Simulation summary

GGA-PBEsol gives LaInSe$_2$ in R3m, no. 160 an atomic volume of 30.5 A^3/atom. HSE gives davemaoite (CaSiO$_3$) in Pm$\bar{3}$m, no. 221 a lattice parameter a of 3.570 Å, a theoretical density of 4.240 g/cm3, a mean nearest-neighbour distance of 1.933 Å, a minimum first-shell coordination distance d$_{min}$ of Ca of 2.524 Å and a maximum first-shell Ca–neighbour separation r$_{max}$ of 2.524 Å. In the lab, CaSiO3 (Pm-3m) shows a density of 4.23 g/cm³ (perovskite, 298 K). HSE predicts that Tl$_2$Te in P$\bar{3}$m1, no. 164 ((0001) plane strained biaxially by +4.5%) has an atomic volume of 38.3 A^3/atom. Measurements on unstrained Tl2Te (C2/c) find a volume of 32.68 Å³/atom (293 K, diffraction). rVV10 predicts that C$_8$H$_9$NSe in P$\bar{1}$, no. 2 (remark: doubtful) has a reciprocal of the direction-averaged inverse hole effective mass of 3.181 m_e.